DFT results

With r²SCAN, we obtain for Ca2BiZrO6 (R3, rhombohedral) a volume of 14.1 Å³/atom.
Calculations on Ba2YbTaO6 (R-3, rhombohedral) with r²SCAN yield a volume of 14.8 Å³/atom. In experiments on Ba2YbTaO6 (Fm-3m), the volume is 14.77 Å³/atom (diffraction).
With r²SCAN, we obtain for Ca5Al (C2/m, monoclinic) a volume of 37.1 Å³/atom.
Calculations on ScTa6Cl18 (R-3) with r²SCAN yield a volume of 25.0 Å³/atom.
With revTPSS, we obtain for InSb2S4Cl (C2/m, monoclinic) a volume of 24.8 Å³/atom. When it is measured, the volume is 24.32 Å³/atom (293 K, diffraction).
Calculations on La6ReI10 (P-1, triclinic) with r²SCAN+rVV10 yield a volume of 41.8 Å³/atom.
Calculations on Rb3Sb2Br9 (P-3m1, trigonal) with revTPSS yield a volume of 38.4 Å³/atom. Experiment gives Rb3Sb2Br9 (P-3m1) a volume of 37.89 Å³/atom (diffraction).
Calculations on Ca5Si2Bi2 (Cmce, orthorhombic) with r²SCAN+rVV10 yield a volume of 28.8 Å³/atom.
With r²SCAN, we obtain for Sc3SiN (Cmcm) a volume of 16.4 Å³/atom.
With r²SCAN+rVV10, we obtain for Ba3AgU2S9 (P3m1, trigonal) a volume of 26.7 Å³/atom.
With r²SCAN, we obtain for RbNaBiF6 (P-31c, trigonal) a volume of 20.1 Å³/atom.
Calculations on La4SbN2 (Cmcm, orthorhombic) with r²SCAN yield a volume of 24.6 Å³/atom.
With BLYP, we obtain for Cd2Re2O7 (Fd-3m, cubic) a volume of 13.0 Å³/atom. When Cd2Re2O7 (Fd-3m) is measured, the volume is 12.13 Å³/atom (diffraction).
With r²SCAN, we obtain for Ba3Pu2O5S2 (Cmcm, orthorhombic) a volume of 20.6 Å³/atom.
Calculations on YNb6Cl18 (R-3, rhombohedral) with r²SCAN+rVV10 yield a volume of 25.0 Å³/atom.
Calculations on RbFeMo2O8 (P-3m1) with LDA yield a volume of 15.4 Å³/atom.
With r²SCAN+rVV10, we obtain for FeVSe3 (P21, monoclinic) a volume of 21.4 Å³/atom.
With r²SCAN+rVV10, we obtain for TcSCl3 (P-1, triclinic) a volume of 24.9 Å³/atom.
With r²SCAN+rVV10, we obtain for K6I2Br3 (C2/m, monoclinic) a volume of 41.7 Å³/atom.
With r²SCAN+U, we obtain for CaMn5O7 (P21/m) a volume of 11.2 Å³/atom.
With r²SCAN, we obtain for Sr5AgZn2 (I4/mcm, tetragonal) a volume of 35.9 Å³/atom.
Calculations on La2Nb2Ge2N (I4/mmm, tetragonal) with r²SCAN yield a volume of 20.9 Å³/atom.
Calculations on SrLa2Y (R-3m) with r²SCAN yield a volume of 40.9 Å³/atom.
Calculations on TiF2 (Pc, monoclinic) with r²SCAN+U+rVV10 yield a volume of 12.1 Å³/atom. Experiment gives TiF2 (Fm-3m) a volume of 11.42 Å³/atom (diffraction).